formula  symmetry  case  experiment  method  remark  result
Cu4I3Br  P-43m  -  -  PBE0  doubtful: it includes the strain energy of another functional's geometry  mixing energy relative to CuI and CuBr in the F4̄3m structure 6.812 meV/atom
vacancy-ordered double perovskite Cs₂PtBr₆  Fm3̄m, cubic  (1 1 0) surface, film thickness 15.0 Å  bulk Cs2PtBr6 (Fm-3m): optical gap 1.88 eV (powder)  r²SCAN+D3(BJ)-ATM  -  theoretical minimum direct band gap 1.525 eV
SeS2  C2  -  -  PBE+D3(BJ)  -  mean interatomic distance between sulfur and its 2 nearest neighbouring atoms 2.173 Å
CuVOTe  P4/nmm, tetragonal  (1 0 0) surface, film thickness 7.2 Å  -  DFT (PBEsol)  -  vacuum work function 4.48 eV
In₃P₂Sb  I4̄m2, tetragonal  (1 0 0) surface, film thickness 8.6 Å  -  HSE06+D3(BJ)  -  theoretical energy gap 1.41 eV
Li₂InAlSe₄  I4̄, tetragonal  Si_Al, 1-in-4 replacement  -  PET-OMat-S+D3(BJ) (machine-learned potential)  -  substitution energy E_sub 1.79 eV
C40 VSi2  P6422  (0001) surface, 6.3 Å film  -  BLYP  -  DOS near E_F (about ±0.2 eV) 0.716 states/eV per atom; spin polarisation of the electronic states near the Fermi level -6.44 %; highest spin moment of any atom 1.134 μB
LaSi₂TaO₈  I4̄m2, tetragonal  -  -  MACE-MPA-0+D3(BJ) (machine-learned potential)  -  E_f -3.08 eV atom⁻¹
Si₃Ge₂Sn  P3m1, trigonal  As_Ge (site 4 of 4), 1-in-12 replacement  -  DFT (PBEsol)  -  substitution energy E_sub 0.52 eV
ScAl₂In₃N₆  C2/m, monoclinic  (0 1 0) surface, film thickness 9.4 Å  -  PET-MAD-S 1.6 (machine-learned potential)  -  specific surface energy 2.30 J m-2
CdHg₄Se₄Te  Imm2, orthorhombic  -  -  DFT (PBE)  -  atomic volume 31.7 Å3/atom
NiSi₂  -  (111)-cut slab, thickness ≈ 12 Å, Ti substituted for the outermost Si  -  revPBE  -  vacuum work function 2.28 eV
Al₂PAs  R3m, rhombohedral  neutral As_Al (next to 1 As and 3 P), 28-atom supercell  -  DFT (PBE)  -  average outward displacement of the defect's nearest neighbors 0.139 Å; largest host-atom relaxation distance 0.157 Å
corundum-type In2O3  R-3c  (0001) surface, 4.9 Å film  -  LAK  doubtful: it includes the strain energy of another functional's geometry  specific surface energy 1.45 J m-2
wurtzite AlN  P6₃mc, hexagonal  neutral Va_N, biaxially strained by -1.5% in the (0001) plane, cell of 36 atoms  -  DFT (PBE)  -  average outward displacement of the defect's nearest neighbors -0.021 Å; largest host-atom relaxation distance 0.082 Å
GeSiN₂O  P2₁, monoclinic  -  -  PBE+D3(BJ)  doubtful: it includes the strain energy of another functional's geometry  E_f -1.11 eV atom⁻¹